{"compound": "monoclinic Rb3Sm2AcTe6", "space_group": "No. 12", "method": "r2SCAN+rVV10", "cell volume per atom [Å^3/atom]": 39.6}
{"compound": "Ba7In2P", "space_group": "C2/c", "method": "r2SCAN", "cell volume per atom [Å^3/atom]": 44.5}
{"compound": "hexagonal La3(SeO3)4F", "space_group": "No. 186", "method": "r2SCAN", "cell volume per atom [Å^3/atom]": 18.3}
{"compound": "La6In5Al", "space_group": "Immm", "method": "r2SCAN", "cell volume per atom [Å^3/atom]": 30.5}
{"compound": "B33 ZrCo", "experiment": "ZrCo (Pm-3m): volume = 16.29 Å³/atom (diffraction)", "method": "r2SCAN", "cell volume per atom [Å^3/atom]": 16.4}
{"compound": "trigonal Ta3SI7", "space_group": "No. 156", "method": "r2SCAN+rVV10", "cell volume per atom [Å^3/atom]": 30.5}
{"compound": "monoclinic Ca3PtAu", "space_group": "No. 14", "method": "r2SCAN", "cell volume per atom [Å^3/atom]": 26.9}
{"compound": "A-site-ordered perovskite DyCu3Mn4O12", "method": "r2SCAN+U", "cell volume per atom [Å^3/atom]": 9.5}
{"compound": "triclinic Ti2V2O7", "space_group": "No. 1", "method": "r2SCAN+U", "cell volume per atom [Å^3/atom]": 12.1}
{"compound": "La2ZnSe4", "space_group": "P21/m", "method": "r2SCAN+rVV10", "cell volume per atom [Å^3/atom]": 26.3}
{"compound": "monoclinic Na3Np2PuSe6", "space_group": "No. 12", "method": "r2SCAN+rVV10", "cell volume per atom [Å^3/atom]": 26.5}
{"compound": "monoclinic Ba3MgAu", "space_group": "No. 12", "method": "r2SCAN", "cell volume per atom [Å^3/atom]": 45.0}
{"compound": "triclinic K4CuSi2O7", "space_group": "No. 2", "method": "r2SCAN+U", "cell volume per atom [Å^3/atom]": 16.7}
{"compound": "tetragonal TaW5Mo4", "space_group": "No. 123", "method": "r2SCAN", "cell volume per atom [Å^3/atom]": 16.0}
{"compound": "rhombohedral AgAu2Zn4", "space_group": "No. 166", "method": "r2SCAN", "cell volume per atom [Å^3/atom]": 16.6}
{"compound": "NiPtCuIn", "space_group": "F-43m", "method": "r2SCAN", "cell volume per atom [Å^3/atom]": 14.4}
{"compound": "Mg2Be3(PO4)3(OH)·6H2O", "space_group": "P63", "method": "r2SCAN", "cell volume per atom [Å^3/atom]": 8.6}
{"compound": "orthorhombic YSbTe", "space_group": "No. 62", "method": "r2SCAN+rVV10", "cell volume per atom [Å^3/atom]": 28.1}
{"compound": "tetragonal Sc2NbPd9", "space_group": "No. 123", "method": "r2SCAN", "cell volume per atom [Å^3/atom]": 15.5}
{"compound": "tetragonal La2Pd4GaAs3", "space_group": "No. 115", "method": "r2SCAN", "cell volume per atom [Å^3/atom]": 19.5}
{"compound": "cubic Cs2RbIrCl6", "space_group": "No. 225", "method": "r2SCAN+rVV10", "cell volume per atom [Å^3/atom]": 30.8}
{"compound": "orthorhombic CuScSnTe2Se", "space_group": "No. 63", "method": "r2SCAN", "cell volume per atom [Å^3/atom]": 24.8}
{"compound": "monoclinic MnGe", "space_group": "No. 12", "method": "r2SCAN", "cell volume per atom [Å^3/atom]": 16.2}
{"compound": "monoclinic Na3FeSiO4(BO3)", "space_group": "No. 11", "method": "r2SCAN+U", "cell volume per atom [Å^3/atom]": 11.6}